Simulation summary

## MgLaNi2As2 in C2/m, #12, In_Mg center, 1 in 4
r²SCAN results
density of states within about 0.4 eV of the Fermi level: 0.447 states/eV per atom

## Ru2Ir3Zn in P4/mmm, #123, (110) face, 7.6 Å film
vdW-DF-cx results
work function: 5.29 eV

## WIr3 in Pm-3m, neutral O interstitial, 32-atom cell, W-rich
LDA results
remark: doubtful: it includes the strain energy of another functional's geometry
formation energy: 0.81 eV

## MgCoB in P4/nmm, #129
HSE06 results
density of states within about 0.4 eV of the Fermi level: 0.165 states/eV per atom

## RbLiSe in P4/nmm
PET-MAD-S 1.6 (machine-learned potential) results
formation energy: -1.39 eV/atom

## HfVGa in Imma, #74, W_V center, 1 in 12
r2SCAN+SOC results
remark: doubtful: it includes the strain energy of another functional's geometry
substitution energy: 0.25 eV

## ordered In0.2Ga0.2Al0.6P in R3m, #160, (11-20) face, 3.9 Å film
r²SCAN results
calculated band gap: 2.47 eV

## ZrTa2C in Cmmm, #65, (100) face, 4.8 Å film
r²SCAN results
density of states within about 0.2 eV of the Fermi level: 0.873 states/eV per atom

## ordered Ba0.75Sr0.25O in Cmmm, #65
DSH results
calculated widest gap near the Fermi level: 4.646 eV
calculated gap between filled and empty levels: 4.646 eV

## TiRuFeAl in F-43m, (110) surface, 4.2 Å film
BEEF-vdW results
remark: doubtful
magnetic moment: 0.38 μB/atom

## ScFe6Ge6 in P6/mmm
PBEsol results
remark: not the ground state
density of states within about 0.4 eV of the Fermi level: 0.907 states/eV per atom
spin polarisation near the Fermi level: -41.00 %
largest spin moment on one atom: 1.355 μB
measured: ordered moment = 1.52 μB (for Fe, 2 K, powder neutron diffraction)

## MgY2Sn9 in P4/mmm, #123, Hf_Y center, 1 in 4
r²SCAN results
density of states within about 0.4 eV of the Fermi level: 0.443 states/eV per atom

## LuAuIn in P-62m, #189, (10-10) face, 6.7 Å film
r²SCAN results
work function: 3.81 eV

## Rh3Ni in Pm-3m, #221, (111) face, 8.6 Å film
PBEsol results
surface energy: 2.29 J/m2

## Y8C4Bi in C2/m, #12, Vac_C^{0} center (site 2 of 2), 26-atom cell
r²SCAN results
density of states within about 0.4 eV of the Fermi level: 0.777 states/eV per atom

## Y2Ni3ZnGa4 in P-4m2, #115, Zn_Ni^{0} center (4-fold site), 30-atom cell, from the pure elements
r2SCAN+rVV10 results
remark: doubtful: it includes the strain energy of another functional's geometry
formation energy: -0.16 eV